DFT results

When Ga2TeSe in P-6m2 (-1% uniaxial strain along [1-100]) is calculated with PBE+D3(BJ), the E(ε) − E(0) is 0.620 meV/atom and the longitudinal stress in uniaxial tension (+) or compression (−) is -0.737 GPa.
When cubic perovskite MoBaO3 is calculated with GGA-PBEsol, the electronic density of states near the Fermi level (within about 0.2 eV) is 0.373 states/eV per atom.
We ran PW91 on NbP in P63/mmc (started as wurtzite) (remark: doubtful: the k-mesh, or the interpolation on it, may be too coarse) and found that its electronic density of states near the Fermi level (within about 0.2 eV) is 0.548 states/eV per atom and its avg. Fermi velocity vF is 3.296 10⁵ m/s.
We ran PET-OMat-S (machine-learned potential) on orthorhombic FeRu in Cmmm, no. 65 and found that its formation enthalpy is 0.27 eV/atom.
When rhombohedral BiAs in R3m, no. 160 is calculated with LDA (VWN), the theoretical band gap is 0.00 eV.
We ran r2SCAN+D3(BJ)-ATM on an ultrathin sheet of YSbTe2Se (remark: doubtful) and found that its CBM depth below vacuum is 4.84 eV.
We ran SevenNet-l3i5 (machine-learned potential) on tetragonal NiPtCo2 in P4/mmm, no. 123 and found that its elastic stiffness constant C44 is 113.3 GPa, its VRH Poisson's ratio is 0.314, its longitudinal sound velocity vl (polycrystalline) is 5.289 km/s, its vt (polycrystal) is 2.753 km/s and its elastic Debye temperature θD is 398.5 K.
We ran GGA-PBE on tetragonal In2Ir3LiMg2 in P-4m2, no. 115 (in the Mg2LiNi3In2 lattice) and found that its average nearest-neighbour interatomic distance is 2.695 Å and its mean bond length between the Ir site and its 8 nearest neighbours is 2.709 Å.
We ran DFT-LDA on trigonal Ni3Si5As in P3m1, no. 156 (remark: doubtful: it includes the strain energy of another functional's geometry) and found that its formation enthalpy is -0.37 eV/atom.
When trigonal Ge3SSeTe in P3m1, no. 156 is calculated with DFT-LDA, the me* is 0.32 m_0.
We ran r2SCAN meta-GGA on Sn4S5Se3 in Cm (Cm order with 54% unlike pairs) (remark: doubtful: it includes the strain energy of another functional's geometry) and found that its formation enthalpy is -0.45 eV/atom.
We ran r2SCAN+rVV10 on trigonal TiS2 in P-3m1, no. 164 (biaxially strained by +1% in the (0001) plane) and found that its cell volume per atom is 19.5 Å3/atom. Measurements on unstrained TiS2 (P-3m1) find a volume of 18.96 Å³/atom (diffraction).
When HfZrO4 in I-4m2 (on the lattice of HfTiO4) is calculated with GGA-PBEsol, the lowest ω_opt(Γ) (< 0 if imaginary) is -67.84 1/cm, the relative permittivity εr (electronic contribution, averaged over directions) is 4.347, the polarization-averaged long-wavelength refractive index is 2.085 and the signed birefringence (nε − nω) is -0.060.
When trigonal TiV2C3 in P-3m1, no. 164 is calculated with PET-MAD-S 1.6 (machine-learned potential), the lowest ω_opt(Γ) (< 0 if imaginary) is 166.6 1/cm.
We ran r2SCAN meta-GGA on hexagonal ReWS4 in P-6m2, no. 187 (in the WReSe4 lattice) and found that its theoretical band gap is 0.00 eV.
We ran PET-OMAD-S (machine-learned potential) on tetragonal MoZrC2 in P4/mmm, no. 123 (+2.25% uniaxial strain parallel to [001]) and found that its cell volume per atom is 11.5 Å3/atom.